Calculated properties

[PBEsol] In2Ga2SbBi3 in Pm, monoclinic, biaxially strained by -2.4% in the (001) plane: V/N = 26.6 Å³ per atom
[PBEsol] Au-In-Bi compound Au3InBi in P2/m, monoclinic, biaxially strained by -2% in the (001) plane: V/N = 22.1 Å³ per atom
[MACE-MPA-0 (machine-learned potential)] WHf2SiO8 in P3m1, trigonal, P = 8 GPa: V/N = 24.0 Å³ per atom
[PBE] Hf-Ta-Fe compound Hf3TaFe8 in P3m1, trigonal: V/N = 13.9 Å³ per atom
[PBE] In4AsP3 in P1, Cm order with 42% unlike pairs: V/N = 27.1 Å³ per atom
[PBE+U] CaLa2VO6 in R-3: V/N = 13.7 Å³ per atom
[PBEsol] Co-Cu-Al compound CoCuAl in Imma, orthorhombic: V/N = 12.2 Å³ per atom
[rigid-ion Morse (force field)] Sc2GeSiO7 in Cm, monoclinic: V/N = 12.1 Å³ per atom
[PBE] YGa2Al3N6 (yttrium gallium aluminum nitride) in Cm, monoclinic: V/N = 12.2 Å³ per atom
[PBE] MgZnSSe in P3m1, trigonal: V/N = 23.4 Å³ per atom
[PBE+D3] orthorhombic zinc germanium nitride, biaxially strained by +1% in the (001) plane: V/N = 11.9 Å³ per atom; vs lab value: unstrained ZnGeN2 (Pna21): volume 11.40 Å³/atom (diffraction)
[PBEsol] ZrRuSi (zirconium ruthenium silicide) in P-62m, hexagonal: V/N = 15.6 Å³ per atom; vs lab value: volume 15.78 Å³/atom (diffraction)
[PET-MAD-S 1.6 (machine-learned potential)] YSc2AlN4 (yttrium scandium aluminum nitride) in C2, monoclinic, biaxially strained by +1.5% in the (100) plane: V/N = 11.8 Å³ per atom
[PET-OMat-S (machine-learned potential)] In6Ga2Te7S in Amm2, orthorhombic, P = 1 GPa: V/N = 30.3 Å³ per atom
[r2SCAN] ScGa3Al4N8 in Cm: V/N = 11.3 Å³ per atom
[PBEsol] Cr6BSnSi in P-6, hexagonal: V/N = 11.8 Å³ per atom